Calculated properties

Na$_{2}$NbSe$_{3}$ (C2/m) / DFT-HSE06 / computed band gap 1.04 eV
gadolinium oxide (C2/m) / HSE06, on the structure from r2SCAN, of the electrons alone, at long wavelengths / refractive index 2.018 / birefringence 0.053 [experiment: Gd2O3 (Ia-3): refractive index 1.96]
Sc2TlC (P63/mmc) / DFT-PBEsol / net moment 0.00 μB per atom
NaAu$_{3}$Ga$_{4}$S$_{8}$ (P2) / r2SCANh / net moment 0.00 μB per atom
CoNi4Be8 (C2/m) / r2SCAN, harmonic / top of the phonon spectrum by r2SCAN 630 cm⁻¹ / lowest phonon among the waves that double the cell (negative if imaginary) by r2SCAN 88 cm⁻¹ / ratio of the lowest phonon gap's upper edge to its lower (1 if there is no gap) by r2SCAN 1.07 / harmonic heat capacity per volume at 298 K by r2SCAN 3.61 MJ/(m³·K)
HgWS2 (P-6m2), compare: mixture / PBEsol against the same mixture relaxed again / energy in PBEsol above the mixture of its competing phases 22 meV per atom
MgBeSiO$_{4}$ (Pnma) / DFT-r2SCAN / volume 8.5 Å³ per atom
Hf$_{2}$GaC (P6$_{3}$/mmc), spin-orbit: if heavy / the Boltzmann equation for a metal (r2SCAN, scaled by Ziman's formula, with PBEsol's spin-orbit correction) / phonon-limited resistivity at 77 K by Ziman's formula in r2SCAN, with any correction for spin-orbit coupling 3.41 μΩ cm
marcasite-type ruthenium diphosphide / perturbation theory (r2SCAN) / electronic permittivity, as AMSET was given it 17.4
Hf$_{3}$O$_{3}$N$_{2}$ (Cmcm) / r2SCANh / electronic permittivity 4.76 / lowest optical vibration at Γ 89 cm⁻¹ / highest vibration at Γ, with the longitudinal shift 793 cm⁻¹
KNbTe$_{2}$ (P2$_{1}$/m) / r2SCAN+rVV10 / bulk modulus 45 GPa
(21$\bar{3}$1) ordered In$_{1.5}$Al$_{0.5}$O$_{3}$ surface (R$\bar{3}$) / DFT-r2SCAN (remark: may be polar) / surface energy 1.32 J/m²
Bi$_{3}$Rh$_{3}$O$_{11}$ (Pn$\bar{3}$) / DFT-PBEsol / energy of formation -1.07 eV per atom
BaGe$_{2}$Te$_{3}$Se$_{2}$ (Fd$\bar{3}$m) / r2SCAN+rVV10 / density 5.28 g/cm³ / energy above competing phases 61 meV/atom / cohesive energy 3.57 eV/atom
GePS (Pnna) / DFT-r2SCAN / energy of formation -0.23 eV per atom
CaScB3O7 (Cmm2) / DD-r2SCANH / excess of the least direct gap over the band gap by DD-r2SCANH 0.03 eV
TiAl$_{3}$B$_{8}$ (P6/mmm) / DFT-r2SCAN / density 3.52 g/cm³ / energy above competing phases 37 meV/atom / cohesive energy 5.70 eV/atom / states at Fermi level 0.16 per eV per atom
Au3Hg (Pm-3m), (110) surface / DFT-PBEsol / surface energy 0.84 J/m²
(10$\bar{1}$4) ordered Sc$_{0.5}$Al$_{0.5}$N surface (R$\bar{3}$m) / r2SCAN+rVV10 / ionization potential 4.18 eV
gallium arsenide / HSEsol / static permittivity 12.7 [experiment: static permittivity 12.5 (DC)]
lithium vanadium disulfide (R3m) / DFT-r2SCAN / volume 15.0 Å³ per atom [experiment: LiVS2 (P-3m1): volume 15.19 Å³/atom (diffraction)]
calcium metagermanate garnet / DFT-r2SCAN / share of the positive part of the expansion at 300 K that modes with a negative Grüneisen parameter cancel, by r2SCAN 0.00 % / mean linear thermal expansion at 300 K in the full quasi-harmonic approximation by r2SCAN 8.2 10⁻⁶/K [experiment: CaGeO3 (Pnma): linear thermal expansion coefficient 10.3 10⁻⁶/K (polycrystal, 300 to 525 K, energy-dispersive XRD)]
alpha-germanium telluride (R3m), temperature: 300 / r2SCAN+rVV10 / lattice thermal conductivity in its best direction at 300 K by the Boltzmann equation in r2SCAN 4.45 W/(m K) / mean lattice thermal conductivity with one isotope of each element at 300 K by the Boltzmann equation in r2SCAN 3.98 W/(m K) / share of the heat-carrying phonons' scattering that is by four-phonon collisions at 300 K by the Boltzmann equation in r2SCAN 14.0 % / free path beyond which half of the heat is carried at 300 K by the Boltzmann equation in r2SCAN 13.4 nm / lattice thermal conductivity along a at 300 K by the Boltzmann equation in r2SCAN 4.45 W/(m K) / lattice thermal conductivity along b at 300 K by the Boltzmann equation in r2SCAN 4.45 W/(m K) [experiment: thermal conductivity 7 W/(m K) (300 K)]
Ge3Se4 (R-3m) / DFT-r2SCAN / root-mean-square Fermi velocity 5.26 10⁵ m/s / plasma frequency along a 3.67 eV / plasma frequency along b 3.67 eV / plasma frequency along c 2.85 eV
beryllium silicate (Pnma) / DFT-r2SCAN / lattice thermal conductivity along a at 300 K by the Boltzmann equation in r2SCAN 53.82 W/(m K) / lattice thermal conductivity along b at 300 K by the Boltzmann equation in r2SCAN 56.39 W/(m K) / lattice thermal conductivity along c at 300 K by the Boltzmann equation in r2SCAN 82.82 W/(m K) / free path beyond which half of the heat is carried at 300 K by the Boltzmann equation in r2SCAN 131.6 nm / mean lattice thermal conductivity with one isotope of each element at 300 K by the Boltzmann equation in r2SCAN 65.41 W/(m K) / share of the heat-carrying phonons' scattering that is by four-phonon collisions at 300 K by the Boltzmann equation in r2SCAN 2.0 %
(103) TlSn$_{2}$Br$_{5}$ surface (I4/mcm) / DFT-r2SCAN / surface energy 0.10 J/m²
(001) nickel gallate surface (Imma) / r2SCAN+U / surface energy 1.55 J/m²
Ba3PbS4 (Pm-3m) / r2SCAN+rVV10 / mean electron mass 0.26 electron masses
Li2Pt2As (C2/c) / DFT-r2SCAN / energy of formation -0.63 eV per atom
KHf$_{2}$Zr$_{6}$As$_{4}$Te$_{8}$ (P$\bar{3}$m1) / DFT-r2SCAN / density 5.83 g/cm³ / energy above competing phases 3 meV/atom / cohesive energy 4.88 eV/atom / states at Fermi level 0.36 per eV per atom
(01$\bar{1}$4) Ta$_{8}$MoGa$_{2}$Sn surface (P$\bar{3}$m1) / DFT-r2SCAN / surface energy 1.94 J/m²
(110) TiNbRu$_{2}$ surface (Fm$\bar{3}$m) / DFT-PBEsol / surface energy 2.31 J/m²